Calculated properties

Q: What does r2SCAN+rVV10 give for CsMo₃S₃ in P6₃/m?
A: The average volume per atom is 23.4 Å³ per atom.

Task: estimate the DFT (r2SCAN) result for La₄Cu₃Sb₈ in I4̄2m.
Answer: average volume per atom 26.5 Å³ per atom

Task: estimate the rev-vdW-DF2 result for Cu₃HfTe₄ in Pmc2₁.
Answer: average volume per atom 24.5 Å³ per atom

Q: What does DFT (r2SCAN) give for magnesium orthovanadate in Cmce?
A: The average volume per atom is 11.0 Å³ per atom.

Q: What does r2SCAN+rVV10 give for thallic arsenate in I4₁/a?
A: The average volume per atom is 11.6 Å³ per atom.

Q: What does DFT (r2SCAN) give for NaInP₂Se₆ in Fdd2?
A: The average volume per atom is 28.9 Å³ per atom.

Q: What does r2SCAN+U give for Ra₄MnTiO₈ in Cmmm?
A: The average volume per atom is 16.0 Å³ per atom.

Q: What does r2SCAN+rVV10 give for MgNiBr4 in R-3m?
A: The average volume per atom is 24.8 Å³ per atom.

Task: estimate the DFT (r2SCAN) result for holmium oxysulfate in C2/c.
Answer: average volume per atom 11.5 Å³ per atom

Q: What does DFT (PBEsol) give for Nb2BN in Cmcm?
A: The average volume per atom is 10.8 Å³ per atom.

Task: estimate the r2SCAN+rVV10 result for PaCl₄F in I4/m.
Answer: average volume per atom 27.7 Å³ per atom

Q: What does r2SCAN+rVV10 give for Ga7AlAs8 in F-43m?
A: The average volume per atom is 22.5 Å³ per atom.

Task: estimate the r2SCAN+rVV10 result for Y₄BSe₃ in R3̄m.
Answer: average volume per atom 22.8 Å³ per atom

Q: What does hybrid DFT (HSE06) give for Ca₂Zn₃S₅ in I4̄m2?
A: The average volume per atom is 23.9 Å³ per atom.

Task: estimate the DFT (r2SCAN) result for Sc₂Mg₂Ti in I4/mmm.
Answer: average volume per atom 22.3 Å³ per atom

Q: What does DFT (r2SCAN) give for Li₂Sr₂Mg₁₅ in R3̄m?
A: The average volume per atom is 25.8 Å³ per atom.

Q: What does r2SCAN+rVV10 give for Ga2SbAs in I-42d?
A: The average volume per atom is 25.3 Å³ per atom.

Q: What does DFT (r2SCAN) give for potassium tetrathiophosphate in Pnma?
A: The average volume per atom is 27.2 Å³ per atom.
In the lab, K3PS4 (Pnma) shows a volume of 26.93 Å³/atom (diffraction).

Task: estimate the DFT (r2SCAN) result for ZrVF₆ in Fm3̄m.
Answer: average volume per atom 16.9 Å³ per atom
Experimentally, it has a volume of 16.74 Å³/atom (diffraction).

Q: What does DFT (r2SCAN) give for CoIn₈ in I422?
A: The average volume per atom is 24.9 Å³ per atom.

Task: estimate the HSEsol result for ZrV2O6 in Cm.
Answer: average volume per atom 11.0 Å³ per atom

Task: estimate the hybrid DFT (HSE06) result for La₃Si₆N₁₁ in P4bm.
Answer: average volume per atom 12.5 Å³ per atom
Measurements on La3Si6N11 (P4bm) find a volume of 12.59 Å³/atom (293 K, diffraction).

Task: estimate the hybrid DFT (HSE06) result for Cu2GaAlO4 in P-3m1.
Answer: average volume per atom 10.5 Å³ per atom

Task: estimate the DFT (r2SCAN) result for FeTi3S6 in P-31c.
Answer: average volume per atom 18.0 Å³ per atom